Calculated properties

r2SCAN run on Au2Rb6CsO (#1) finished: cell volume per atom = 50.4 Å^3/atom
r2SCAN run on Al4Ga3AuSr2 (#115) finished: cell volume per atom = 21.0 Å^3/atom
r2SCAN+rVV10 run on MnTb7Br12 (#148) finished: cell volume per atom = 30.7 Å^3/atom
r2SCAN run on Ru4MnTa3 (#47) finished: cell volume per atom = 15.3 Å^3/atom
r2SCAN+rVV10 run on C4H20B20Te4 (#2) finished: cell volume per atom = 11.2 Å^3/atom
r2SCAN run on AlCu3Y2 (#69) finished: cell volume per atom = 19.2 Å^3/atom
r2SCAN run on TaHfMg (#67) finished: cell volume per atom = 20.5 Å^3/atom
r2SCAN run on Ca3MgSn (Cmcm) finished: cell volume per atom = 30.5 Å^3/atom
r2SCAN run on Ta2MoPt (P4/mmm) finished: cell volume per atom = 16.6 Å^3/atom
r2SCAN run on Ti2ZrS (#62) finished: cell volume per atom = 16.4 Å^3/atom
r2SCAN+rVV10 run on Tl2NaCsI4 (#10) finished: cell volume per atom = 43.8 Å^3/atom
r2SCAN run on CoTeSe2 (C2/m) finished: cell volume per atom = 22.0 Å^3/atom
r2SCAN run on Ru2MgGe2 (#127) finished: cell volume per atom = 14.8 Å^3/atom
r2SCAN+U run on alluaudite-like NaCo3H2As3O12 finished: cell volume per atom = 11.1 Å^3/atom
r2SCAN run on Ni5Ca2C3 (#127) finished: cell volume per atom = 12.9 Å^3/atom
r2SCAN run on Sr5Si2Bi (I4/mcm) finished: cell volume per atom = 34.0 Å^3/atom
r2SCAN+rVV10 run on AuPbLiSe2 (#13) finished: cell volume per atom = 24.4 Å^3/atom
r2SCAN run on Sn3InCo (#12) finished: cell volume per atom = 22.3 Å^3/atom
r2SCAN run on Ru2Si (#62) finished: cell volume per atom = 13.0 Å^3/atom
r2SCAN run on TiMnPd4 (C2/m) finished: cell volume per atom = 14.9 Å^3/atom
r2SCAN+rVV10 run on C12H12Cu2N8 (#14) finished: cell volume per atom = 10.0 Å^3/atom [experiment: volume 10.61 Å³/atom (123 K, diffraction)]
r2SCAN+rVV10 run on PtK2I2Br4 (#139) finished: cell volume per atom = 32.6 Å^3/atom
r2SCAN run on ZnPt4La2Ge3 (#115) finished: cell volume per atom = 19.4 Å^3/atom
r2SCAN run on TiV5 (C2/m) finished: cell volume per atom = 14.4 Å^3/atom
r2SCAN run on TaFeP2 (Pnma) finished: cell volume per atom = 13.9 Å^3/atom
r2SCAN run on Pt3ZrSi2 (#12) finished: cell volume per atom = 16.1 Å^3/atom
r2SCAN run on Na6Ca3P4S16 (R3m) finished: cell volume per atom = 22.0 Å^3/atom
r2SCAN+rVV10 run on NaTl2USe4 (P2/m) finished: cell volume per atom = 28.4 Å^3/atom
r2SCAN run on Pt9Y2Sr (#166) finished: cell volume per atom = 18.6 Å^3/atom
r2SCAN run on Pt7SnP2 (I4/mmm) finished: cell volume per atom = 15.8 Å^3/atom
r2SCAN run on Ga3MnSc3 (#12) finished: cell volume per atom = 19.1 Å^3/atom
r2SCAN+U+rVV10 run on HgCu2RbCl6 (#2) finished: cell volume per atom = 24.6 Å^3/atom